First-principles data

Na2BaCuGaSi3 (No. 31) | r2SCANh | net magnetic moment μ: 0.00 μ_B/atom
thorium oxide sulfide (No. 198) | r2SCAN+rVV10 | mean atomic volume: 20.1 Å³ per atom [experiment: ThOS (P4/nmm): volume 17.66 Å³/atom (diffraction)]
NbRh4Ga3 (No. 11) | r2SCAN meta-GGA | mean atomic volume: 14.2 Å³ per atom
Ca3Pd13Si2 (No. 123) | a learned potential, on a structure that the potential relaxed and DFT didn't | volume of the MLFF-optimized structure without DFT optimization: 16.10 Å³ per atom | energy of formation ΔEf from a machine-learned interatomic potential at the geometry optimized with that potential rather than DFT: -0.599 eV per atom | MLP-predicted formation energy with respect to competing phases for a structure relaxed by the MLP only, without DFT: 52 meV atom⁻¹